Calculated properties

Ru in Im-3m / DFT-PBEsol / volume per atom: 13.7 Å3/atom; vs measured: Ru (P63/mmc): volume = 13.55 Å³/atom (diffraction)
ordered Mg0.5Zn0.5O in P-6m2, (10-10) biaxial strain, ε = -1.5% / SevenNet-l3i5+D3(BJ) (machine-learned potential) / volume per atom: 11.2 Å3/atom
CGeSi2 in P3m1, (11-20) biaxial strain, ε = -0.8% / DFT-PBE / volume per atom: 15.3 Å3/atom
elpasolite Cs2F6NaSc in Fm-3m / PET-OMat-S (machine-learned potential) / volume per atom: 18.1 Å3/atom
GeMo2Si7W2 in Pm / MACE-MPA-0 (machine-learned potential) / volume per atom: 13.7 Å3/atom
CdHgAsBr in R3m, -3.6% uniaxial strain along [0001] / PET-OMat-S+D3(BJ) (machine-learned potential) / volume per atom: 30.8 Å3/atom
Fe2O10P3 in P21/m / PBE+U / volume per atom: 12.0 Å3/atom
Ag3Eu in Fm-3m / DFT-PBEsol / volume per atom: 20.9 Å3/atom
sc arsenic / MACE-MPA-0 (machine-learned potential) / volume per atom: 20.2 Å3/atom; vs measured: As (R-3m): volume = 21.30 Å³/atom (4 K, diffraction)
hcp titanium / DFT-PBEsol / volume per atom: 16.7 Å3/atom; vs measured: volume = 17.64 Å³/atom (diffraction)
Hf2O8SiSn in I-4m2, (001) biaxial strain, ε = -1% / DFT-r2SCAN / volume per atom: 11.7 Å3/atom
CrF6K3 in Fm-3m / PBE+U / volume per atom: 17.7 Å3/atom
CoAg in P-6m2, -2.4% uniaxial strain along [11-20] / DFT (LDA) / volume per atom: 13.2 Å3/atom
zinc blende cadmium sulfide / r2SCAN+D4 / volume per atom: 25.1 Å3/atom; vs measured: volume = 24.81 Å³/atom (diffraction)
cubic NbO3Sr, at p = 5 GPa / PET-OMat-S (machine-learned potential) / volume per atom: 13.3 Å3/atom; vs measured: NbO3Sr (Pnma) at ambient pressure: volume = 13.07 Å³/atom (diffraction)
Ga5InN8Sc2 in P-42m, ε_[001] = +2%, uniaxial / GFN1-xTB (tight binding) / volume per atom: 12.0 Å3/atom
C2SiTa in R3m / vdW-DF-cx / volume per atom: 12.4 Å3/atom
Li2NaAs in Fm-3m / PBE+D4 / volume per atom: 16.3 Å3/atom
CsNaSe in P4/nmm / PET-MAD-S 1.6 (machine-learned potential) / volume per atom: 38.4 Å3/atom; vs measured: volume = 33.56 Å³/atom (diffraction)
TiCu in Amm2 / DFT-r2SCAN / volume per atom: 14.3 Å3/atom; vs measured: TiCu (P4/mmm): volume = 14.08 Å³/atom (diffraction)
Au3S2Tl in C2/m / PET-OMAD-S (machine-learned potential) / volume per atom: 24.3 Å3/atom
ordered W0.75Mo0.25O3 in Pmm2, ε_[010] = +1.2%, uniaxial / DFT-PBE / volume per atom: 14.4 Å3/atom
InZn3 in I4/mmm / DFT-PBE / volume per atom: 18.1 Å3/atom
NiSi4Ti in P2/c / MACE-MPA-0 (machine-learned potential) / volume per atom: 13.3 Å3/atom
BaMn2O5Y in P4/mmm, ε_[001] = +2.4%, uniaxial / DFT-PBEsol (remark: not the ground state) / volume per atom: 12.5 Å3/atom; vs measured: unstrained BaMn2O5Y (P4/nmm): volume = 13.08 Å³/atom (diffraction)
SiSn in Pm-3m / PW91 / volume per atom: 22.4 Å3/atom
BaCu2O5Y in P4/mmm, (001) biaxial strain, ε = -1.5% / DFT-PBE / volume per atom: 12.5 Å3/atom
TiNi2Al in Fm-3m / DFT-r2SCAN / volume per atom: 12.5 Å3/atom
rutile NbO2 in P42/mnm, at 6 GPa / DFT-r2SCAN / volume per atom: 11.5 Å3/atom; vs measured: NbO2 (I41/a) at ambient pressure: volume = 11.59 Å³/atom (diffraction)
K2NbO6Ta in Fm-3m / DFT-r2SCAN / volume per atom: 12.7 Å3/atom
ordered Hf0.5Zr0.5N in P4/mmm / PET-OMat-S (machine-learned potential) / volume per atom: 11.9 Å3/atom
NbO4W in Cmmm, (001) biaxial strain, ε = +4.5% / DFT-PBEsol / volume per atom: 12.0 Å3/atom